[GGA-PBEsol] ordered Mo0.5W0.5C (P-3m1): bulk modulus = 382 GPa [observed: Mo0.5W0.5C (alloy, P-6m2): bulk modulus = 399.9 GPa (in situ high-pressure XRD)]
[GGA-PBEsol] B1 zirconium nitride: bulk modulus = 270 GPa [observed: bulk modulus = 216 GPa (single crystal, from measured single-crystal elastic constants)]
[GGA-PBEsol] ordered ZnS0.5Se0.5 (P3m1), -1% (0001) biaxial strain: bulk modulus = 76 GPa
[PET-OMat-S (machine-learned potential)] ordered Sc0.5In0.5N (P4/nmm), superlattice period 2 + 2: bulk modulus = 177 GPa
[GGA-PBEsol] ZnO (F-43m), at 10 GPa: bulk modulus = 190 GPa [observed: ZnO (4-coordinated) at ambient pressure: bulk modulus = 142.6 GPa]
[GGA-PBEsol] L21 HfNi2Ga: bulk modulus = 180 GPa
[GGA-PBEsol] PtAg3 (Pmmm): bulk modulus = 153 GPa
[PET-OMAD-S (machine-learned potential)] ZnTe (zinc telluride): bulk modulus = 49 GPa [observed: bulk modulus = 52 GPa]
[r²SCAN] Ag2CuAl (P3m1): bulk modulus = 113 GPa
[GGA-PBEsol] B1 hafnium carbide: bulk modulus = 256 GPa [observed: bulk modulus = 242 GPa (room-temperature experiment of Brown et al. 1966)]
[PET-OMAD-S (machine-learned potential)] Hg2ZnTe3 (I-4m2): bulk modulus = 43 GPa
[GGA-PBEsol] NbCu2Ir (P4/mmm): bulk modulus = 217 GPa